[HSE06+D3(BJ)] NS2O (P-1), at 8 GPa: average volume per atom = 13.8 Å^3/atom
[DFT (r2SCAN)] BaMgAsCl (P4/nmm): total (electronic + ionic) dielectric constant = 14.7
[DFT-PBEsol] Rb3Cr3TeS5 (Cm) (remark: doubtful): me* = 0.49 m₀
[DFT (r2SCAN)] double perovskite Ba2ZnWO6, (110)-plane biaxial strain: +3.6%: average volume per atom = 14.1 Å^3/atom [expt.: unstrained Ba2ZnWO6 (Fm-3m): volume 13.37 Å³/atom (diffraction)]